First-principles data

compound & space group & system & functional & remark & highest-frequency Γ mode without LO–TO splitting [1/cm] & lab value \\
\hline
ZnMoN$_{2}$ & P6$_{3}$mc & +3% biaxial strain in the (10-10) plane, other dimensions held & PBEsol & without LO-TO splitting & 757 & - \\
Mo$_{2}$Si$_{3}$C$_{5}$ & R3m & - & r2SCAN & without LO-TO splitting & 846 & - \\
Ba$_{3}$SnO & Imma & - & r2SCAN & without LO-TO splitting & 290 & - \\
InAl$_{2}$BP$_{4}$ & P3m1 & - & PBEsol & without LO-TO splitting & 690 & - \\
Cu2Sb-type MnAlGe & P4/nmm & - & HSEsol & doubtful; without LO-TO splitting & 334 & - \\
Nb5Ni & Cmmm & at 20 GPa & r2SCAN & without LO-TO splitting & 290 & - \\
FeCd$_{2}$Ag & P4/mmm & +3% biaxial strain in the (001) plane, other dimensions held & r2SCAN & without LO-TO splitting & 167 & - \\
PdAg$_{5}$ & Cmmm & +2.4% biaxial strain in the (100) plane & EAM (force field) & without LO-TO splitting & 175 & - \\
Au$_{2}$P$_{2}$Se$_{3}$O & Cm & - & rVV10 & without LO-TO splitting & 899 & - \\
NaZnSH & R-3m & - & r2SCAN & without LO-TO splitting & 1667 & - \\
Pb5Se4Te & Immm & - & r2SCAN & without LO-TO splitting & 143 & - \\
Rh$_{2}$CuTi$_{3}$ & Cmmm & - & PBEsol & without LO-TO splitting & 263 & - \\
ScCu$_{4}$In & F$\bar{4}$3m & - & PET-OMAD-S (machine-learned potential) & without LO-TO splitting & 300 & - \\
Cd2Mg2ZnSe5 & R3m & - & PET-MAD-S 1.6 (machine-learned potential) & without LO-TO splitting & 325 & - \\
ordered SnS$_{0.4}$Se$_{0.4}$Te$_{0.2}$ & R3m & - & PET-OMat-S (machine-learned potential) & without LO-TO splitting & 210 & - \\
SrMoF6 & P312 & - & PBEsol+U & without LO-TO splitting & 605 & - \\
AuGaTe2 & I-42d & +1.2% uniaxial strain along [110] & PBEsol & without LO-TO splitting & 196 & - \\
ZrCl3Br & Pmn21 & - & HSE06+D3(BJ) & without LO-TO splitting & 424 & - \\
Cd$_{2}$AsI & I$\bar{4}$2d & - & PBEsol & without LO-TO splitting & 245 & - \\
Mo$_{2}$RhCo & Pmmm & +1.2% uniaxial strain along [001] & HSE06 & without LO-TO splitting & 244 & - \\
Pt$_{2}$Ni$_{2}$CuRu$_{3}$ & Fmmm & -1% biaxial strain in the (001) plane & PET-MAD-S 1.6 (machine-learned potential) & without LO-TO splitting & 271 & - \\
ordered Mg$_{0.5}$Zn$_{0.25}$Cd$_{0.25}$Te & Pm & +2.4% biaxial strain in the (001) plane, other dimensions held & r2SCAN & without LO-TO splitting & 244 & - \\
SrAl$_{2}$C$_{2}$ & P$\bar{3}$m1 & +0.5% biaxial strain in the (0001) plane & PBEsol & without LO-TO splitting & 557 & - \\
Sc4InAl & P-6m2 & - & HSE06 & without LO-TO splitting & 282 & - \\
CaCd$_{2}$Zn$_{2}$Te$_{5}$ & R3m & - & PET-OMAD-S (machine-learned potential) & without LO-TO splitting & 230 & - \\
rock-salt AgBr & Fm-3m & - & LDA & without LO-TO splitting & 97 & highest zone-centre phonon = 85 cm⁻¹ (25 K, far-infrared reflection) \\
Ga2PAs & P3m1 & +1.12% shear strain between [11-20] and [1-100] & HSE06 & without LO-TO splitting & 384 & - \\
Ca$_{3}$YLu$_{2}$Ni$_{6}$ & Cmmm & - & PET-OMat-S (machine-learned potential) & without LO-TO splitting & 208 & - \\
ordered Sn$_{0.75}$Ge$_{0.25}$Se & Cm & at 1.5 GPa & PBEsol & without LO-TO splitting & 227 & - \\
NaFePb2O6 & R3 & - & PBEsol & doubtful; without LO-TO splitting & 584 & - \\
BaSb$_{2}$O$_{6}$ & P4/mmm & -1% biaxial strain in the (001) plane & HSE06 & without LO-TO splitting & 945 & - \\
ordered Cd$_{0.5}$Zn$_{0.5}$Te & Pmc2$_{1}$ & +3% shear strain between [100] and [001] & r2SCAN & without LO-TO splitting & 176 & - \\